crystal; symmetry; case; method; remark; result; measured
MnRuPd2; Pmmm, #47; -; DFT (r2SCAN); "not the ground state; doubtful"; magnetic moment 0.6 μB/atom; -
Bi2FeAlO6; R3; -; PET-OMat-S (machine-learned potential); not the ground state; "Voigt–Reuss–Hill shear modulus 55.71 GPa; Young's modulus E in the Hill approximation 144.0 GPa; C11 243.8 GPa; C12 115.6 GPa; C13 47.10 GPa; C33 172.4 GPa"; -
Ca3GeS; Imma, #74; -; MACE-MPA-0 (machine-learned potential); -; formation energy -1.1 eV/atom; -
Ni3Cu3Sn2; R-3m, #166; 5 GPa; DFT-PBE; -; "unit-cell parameter a 4.224 Å; lattice parameter c 20.72 Å; calculated density 9.399 g/cc; average distance from each atom to its closest neighbor 2.534 Å; distance from copper to the closest atom in its first coordination shell 2.493 Å; largest Cu–ligand distance in the first coordination shell 2.959 Å"; -
ordered Hf0.5Zr0.5Cl4; P2, #3; -; DFT-PBE; -; calculated E_gap 3.6 eV; -
calcium zirconium trioxide; P3m1, #156; ε_biax = +2% in the (0001) plane; DFT (LDA); -; atomic volume 12 Å3/atom; unstrained CaZrO3 (Pm-3m): volume = 12.99 Å³/atom (diffraction)
BAl3N4; P-43m, #215; -; GW (G0W0 from PBE); -; calculated E_gap 4.6 eV; -
Cs2TaNbO6; Fm-3m, #225; -; LAK; -; average electron effective mass 0.47 m₀; -